Formula	Space group	System	Functional	Remark	Result	lab value
ordered BeGeP1.5Sb0.5	C2	-	PET-OMat-S (machine-learned potential)	-	lowest optical phonon frequency at Γ (imaginary shown as negative) 111.0 cm^-1	-
ordered In0.25Ga0.25Al0.5N	P-42m	(001) biaxial strain, ε = -1%	r2SCAN	-	average volume per atom 11.7 Å^3/atom	-
ScAu2Si2	I4/mmm	-	HISS	-	average volume per atom 17.4 Å^3/atom	-
TiSiC2	P-4m2	-	LDA	doubtful: the gap is so narrow that the bands may be inverted	hole effective mass (harmonic mean over directions) 0.756 m_e	-
Mo3Rh	Pm-3n	-	HSE06	-	average volume per atom 15.0 Å^3/atom	-
RhNiCd2	P4/mmm	-	r2SCAN	-	volumetric mass density 10.32 g/cm³; average distance from each atom to its closest neighbor 2.724 Å; unit cell dimension a 4.391 Å; unit-cell parameter c 3.224 Å; average distance from the Cd site to its 8 nearest neighbors 2.724 Å	-
RbKAlF5	Pmmm	sheared by +3% between the [010] and [100] axes	PBEsol	-	lowest optical phonon frequency at Γ (imaginary shown as negative) 70.75 cm^-1; mean high-frequency relative permittivity 1.911; isotropically averaged refractive index n(λ → ∞) 1.383	-
ordered CsLiS0.5Se0.5	P4mm	-	r2SCAN	-	hole effective mass (harmonic mean over directions) 1.178 m_e	-
La2AuGe	Amm2	in the unit cell of La2RhGe	r2SCAN	-	electron-phonon coupling parameter 0.655; electronic MFP λe (T = 300 K) 3.447 nm	-
vanadium dichloride	C2/m	sheared by +1.5% between the [010] and [001] axes	HISS	-	calculated energy gap 5.43 eV	-
InHBr	C2/m	-	RPA@r2SCAN	doubtful: it includes the strain energy of another functional's geometry	formation energy -0.52 eV atom⁻¹	-
CsHf2N3	P-3m1	-	evGW0@PBEsol	-	calculated energy gap 1.97 eV	-
RuCu8	I4/mmm	-	MACE-MPA-0 (machine-learned potential)	-	average volume per atom 12.3 Å^3/atom	-
ScAlPAs	R3m	-	B1WC	-	calculated energy gap 1.72 eV	-
Fe2Co	P-3m1	+1.5% biaxial strain in the (0001) plane	PBEsol	-	average volume per atom 11.3 Å^3/atom	-
Li2CrOBr5	Cm	-	PBEsol	-	θD from elastic constants 138.4 K	-
Sn3SeS5	P3m1	-	r2SCAN+D3(BJ)	-	formation energy -0.57 eV atom⁻¹	-
L12 TiNi3	Pm-3m	-	RPA@r2SCAN	-	formation energy -0.42 eV atom⁻¹	TiNi3 (P63/mmc): formation enthalpy -140.16 kJ/mol (298 K)
barium tin oxide	R-3	-	r2SCAN	-	unit cell dimension a 5.690 Å; unit-cell parameter c 17.31 Å; volumetric mass density 6.241 g/cm³; average distance from each atom to its closest neighbor 2.175 Å; average distance between Sn and its 6 nearest neighbours 2.098 Å	BaSnO3 (Pm-3m): density 7.24 g/cm³
ordered GaMo0.5W0.5O4F	P-4m2	[100] axis strained by +1.6%, remaining dimensions unchanged	PET-OMat-S+D3(BJ) (machine-learned potential)	-	lowest optical phonon frequency at Γ (imaginary shown as negative) 57.36 cm^-1	-
CsTl2InCl6	R3	-	r2SCAN	-	calculated direct band gap 4.074 eV	-
Hf4GaPbAs6	I-42m	-	r2SCAN	-	formation energy -0.65 eV atom⁻¹	-
wurtzite ZnO	P63mc	-2.25% biaxial strain in the (10-10) plane	Tersoff (force field)	-	average volume per atom 11.6 Å^3/atom	unstrained ZnO (P63mc): volume 11.90 Å³/atom (293 K, diffraction)
Lu3TeS2	P-3m1	-	PET-OMat-S (machine-learned potential)	-	Voigt–Reuss–Hill shear modulus 33.12 GPa; Young's modulus E in the Hill approximation 87.92 GPa; elastic stiffness c11 126.1 GPa; elastic stiffness c12 49.89 GPa; elastic stiffness c13 74.14 GPa; elastic stiffness c33 115.8 GPa	-
PdPt5Fe2	I4/mmm	-	PBEsol	not the ground state	net magnetization 1.07 μB per atom	-
SrAgCuSi2	I-4m2	-	SevenNet-l3i5 (machine-learned potential)	-	elastic stiffness c44 37.26 GPa; Voigt-Reuss-Hill Poisson ratio ν_VRH 0.319; aggregate compressional wave velocity VP 4.599 km/s; transverse wave speed cT in a polycrystalline solid 2.372 km/s; θD from elastic constants 295.8 K	-
In6WO12	R-3	-3.6% uniaxial strain along [0001]	HSE06	-	calculated direct band gap 3.853 eV	-
Ta2ZnAl	Amm2	biaxially strained by +3% in the (001) plane, cell otherwise fixed	r2SCAN	-	lowest optical phonon frequency at Γ (imaginary shown as negative) 64.35 cm^-1	-
Sr2CdH6	Fm-3m	-	r2SCAN+D3(BJ)	-	calculated energy gap 1.63 eV	-
ordered Cd0.5Hg0.25Zn0.25Te	Pm	-	r2SCAN	-	formation energy -0.46 eV atom⁻¹	-
InAl2N3	P3m1	+2% uniaxial strain along [0001]	PET-OMat-S (machine-learned potential)	-	isotropic average of the lattice thermal conductivity tensor at 300 K 67.92 W m-1 K-1; lattice thermal conductivity perpendicular to the c axis at 300 K 82.05 W m-1 K-1; κL along the c axis at 300 K 39.65 W m-1 K-1; lattice thermal conductivity (κxx + κyy + κzz)/3 at 300 K with one isotope per element 68.33 W m-1 K-1	-
ScCu2Ga4	R-3m	-	r2SCAN+SOC	-	average volume per atom 15.7 Å^3/atom	-